DFT results

| crystal | symmetry | system | theory | remark | result | experimental value |
|---|---|---|---|---|---|---|
| hexagonal InGaO3 | P6_3/mmc | (11-20) biaxial strain, ε = -1.5% | HSE06@PBE | - | calculated minimum vertical band gap 3.749 eV | unstrained InGaO3 (β-Ga2O3 type, C2/m): band gap = 3.3 eV (approximate) |
| PtNi7Ge7Si | Cm | (001) biaxial strain, ε = +1.6% | PBE | - | calculated energy band gap 0.00 eV | - |
| CuAl3 | P4/mmm | - | WC | doubtful | mean magnitude of the group velocity on the Fermi surface 11.19 10⁵ m/s | - |
| Al3As2Sb | P3m1 | - | LDA | doubtful: it includes the strain energy of another functional's geometry | E_form -0.32 eV atom⁻¹ | - |
| Ca2ZrHfO6 | Fm-3m | same cell size and shape as Sr2ZrHfO6 | PBE | - | calculated minimum vertical band gap 3.447 eV | - |
| GeO2 | P6322 | - | PBE | - | one-third of the trace of the high-frequency dielectric tensor 2.655; n∞ (orientational average) 1.629; optical birefringence (extraordinary minus ordinary) 0.012 | GeO2 (P42/mnm): electronic permittivity = 4.1 (in the basal plane); GeO2 (amorphous): refractive index = 1.616 (at 589 nm); GeO2 (hexagonal, P3121): size of the birefringence = 0.04 |
| Li3In | I4/mmm | under an applied pressure of 6 GPa | PBEsol | - | atomic volume 15.0 Å³ per atom | - |
| W3Mo5N8 | P-3m1 | under an applied pressure of 6 GPa | PBEsol | - | calculated energy band gap 0.00 eV | - |
| Ga3AlP2As2 | Cm | - | PBEsol | - | atomic volume 21.4 Å³ per atom | - |
| CdSbAlS4 | I-4 | - | PBE | - | atomic volume 25.9 Å³ per atom | - |
| CoPt2NiV4 | Pm | - | PBE | - | mass density 11.09 g/cm^3; average distance from each atom to its closest neighbor 2.566 angstrom; unit-cell edge length a 4.652 angstrom; lattice parameter b 4.257 angstrom; unit-cell parameter c 5.379 angstrom; angle β between the conventional lattice vectors a and c 90.42 ° | - |
| NiSi | P6_3/mmc | - | PET-OMat-S (machine-learned potential) | - | atomic volume 12.8 Å³ per atom | NiSi (Pnma): volume = 12.15 Å³/atom (diffraction) |
| Li4Cl3Br | Cmmm | -1% uniaxial strain along [100] | PET-OMAD-S (machine-learned potential) | without LO-TO splitting | highest optical phonon frequency at Γ 413 cm-1 | - |
| VWS3Se | P3m1 | - | LDA | - | net magnetic moment μ 0.10 μB per atom | - |
| PdTe2 | P-3m1 | - | PBEsol | - | unit-cell edge length a 4.034 angstrom; unit-cell parameter c 5.086 angstrom; mass density 8.376 g/cm^3; average distance from each atom to its closest neighbor 2.697 angstrom; min. Pd–1NN distance 2.697 angstrom; longest Pd–X distance (X = first-shell neighbor) 2.697 angstrom | a = 4.037, c = 5.132 Å (merenskyite), density = 8.29 g/cm³ (CdI2 type, polycrystal) |
| SnPtSe4 | - | sheet | optB88-vdW | - | calculated minimum vertical band gap 1.204 eV | - |
| marcasite-type OsP2 | Pnnm | - | r2SCAN | doubtful | static εr 27.5 | - |
| CoFe | P2_1/m | - | PBE | - | net magnetic moment μ 2.16 μB per atom | CoFe (Pm-3m): saturation moment per atom = 2.5 μB (0 K) |
| Cr3TaCN3 | P3m1 | -0.8% uniaxial strain along [0001] | PET-MAD-S 1.6 (machine-learned potential) | - | elastic strain energy 1.053 meV atom⁻¹; tension-positive uniaxial stress -4.838 GPa | - |
| TaNbO5 | Pm | (001) biaxial strain, ε = +1.2% | PBEsol | - | calculated minimum vertical band gap 2.157 eV | - |
| TaN | P6_3/mmc | (0001) biaxial strain, ε = -1.5% | r2SCAN+rVV10 | - | density of electronic states g(E) within roughly 0.2 eV on either side of the Fermi level 0.208 states/eV per atom; mean magnitude of the group velocity on the Fermi surface 5.479 10⁵ m/s; elastic strain energy 12.64 meV atom⁻¹; average in-plane stress (σxx + σyy)/2 (tensile > 0) -12.75 GPa | - |
| B1 MgSe | - | - | r2SCAN | - | G_VRH 46.96 GPa; E_Hill 114.3 GPa; elastic constant C11 126.3 GPa; elastic constant C12 37.87 GPa; elastic constant C44 48.90 GPa | - |
| LuTiAl2O6 | P4/mmm | - | SevenNet-0 (machine-learned potential) | without LO-TO splitting | highest optical phonon frequency at Γ 914 cm-1 | - |
| Li2NaAs | Fm-3m | - | SevenNet-0 (machine-learned potential) | without LO-TO splitting | highest optical phonon frequency at Γ 294 cm-1 | - |